Q: What does PBEsol give for TiMoCN in R-3m?
A: The density of states within about 0.2 eV of the Fermi energy is 0.476 states/eV per atom, the modulus of rigidity (Hill average) is 155.9 GPa, the VRH-averaged elastic modulus E is 402.4 GPa, the C11 is 520.3 GPa, the C12 is 172.4 GPa and the C13 is 261.8 GPa.

Task: estimate the MACE-MPA-0 (machine-learned potential) result for V6CuAu in Pm-3.
Answer: longitudinal wave velocity of the polycrystalline aggregate 4.740 km s⁻¹, isotropic aggregate VS 2.260 km s⁻¹ and Debye characteristic temperature from elastic data 315.2 K

Task: estimate the r2SCAN result for Ga₂TaAsO₈ in Cmmm (-3.6% equibiaxial strain in (010)).
Answer: strain energy Es 58.12 meV/atom and half-trace of the in-plane stress tensor (compression negative) -27.25 GPa

Q: What does HSE06 give for Ga₃Al₂P₂N₃ in R3m?
A: The density of states within about 0.2 eV of the Fermi energy is 0.039 states/eV per atom.

Task: estimate the PBEsol result for InGaN2 in R-3m.
Answer: lowest ω_opt(Γ) (< 0 if imaginary) 128.8 cm⁻¹, lattice thermal conductivity at room temperature, averaged over x, y and z 4.959 W/m·K, κL (⊥ c, 300 K) 4.745 W/m·K, lattice thermal conductivity κL along c at room temperature 5.388 W/m·K and orientation-averaged phonon thermal conductivity at room temperature for isotopically pure material 4.967 W/m·K

In experiments on MoO3 (Pnma), the volume is 12.69 Å³/atom (diffraction).
Q: What does PET-MAD-S 1.6 (machine-learned potential) give for molybdenum trioxide (MoO₃) in Pnna?
A: The V/N is 13.7 A^3/atom.

Task: estimate the PBEsol result for Na₂HfTeO₆ in R3̄.
Answer: V/N 11.9 A^3/atom

Q: What does r2SCAN give for K₂AgIrCl₆ in P3̄m1 (+1% [11̄00] uniaxial strain) (remark: without LO-TO splitting)?
A: The maximum zone-center phonon frequency (no LO-TO splitting) is 317 cm⁻¹.

Q: What does PBEsol give for BaGaAs in P3m1 (remark: doubtful: the gap is so narrow that the bands may be crossed or inverted)?
A: The computed lowest direct bandgap is 0.693 eV.

Q: What does PBEsol give for Zn₂PdPt₃Si₄ in C2?
A: The computed bandgap energy is 0.00 eV.

Task: estimate the HISS result for NbTa₂Mo in F4̄3m.
Answer: V/N 17.2 A^3/atom

Q: What does HSE06 give for ScHfTi2Sb2 in I4mm?
A: The density of states within about 0.4 eV of the Fermi energy is 0.562 states/eV per atom.